DFT results

At the r2SCAN meta-GGA level, In4AlN2As3 (R3m) shows a volume of 21.7 Å³ per atom.
At the EAM (force field) level, Ti4TaAl5 (P4/mmm) (remark: doubtful: it relaxed to a cell whose proportions differ from the given one's by over 8%) shows a volume of 17.5 Å³ per atom.
At the mBEEF level, SnTaO3 (C2) shows a volume of 16.8 Å³ per atom. When SnTaO3 (Pm-3m) is measured, the volume is 11.68 Å³/atom (diffraction).
At the DFT (PBEsol) level, BiGaO3 (Cm) shows a volume of 12.9 Å³ per atom.